First-principles data

Q: What does r²SCAN+rVV10 give for Te (R-3m)?
A: The cell volume per atom is 31.9 Å³/atom.
Experimentally, Te (P3121) has a volume of 33.94 Å³/atom (diffraction).

Q: What does DFT (r2SCAN) give for Mg4W3Mo3O16 (P3m1)?
A: The cell volume per atom is 11.0 Å³/atom.